{"compound": "wurtzite mercuric telluride", "space_group": "P63mc", "method": "PW91", "volume [Å³ per atom]": 36.7, "expt.": "HgTe (F-43m): volume 33.85 Å³/atom (diffraction)"}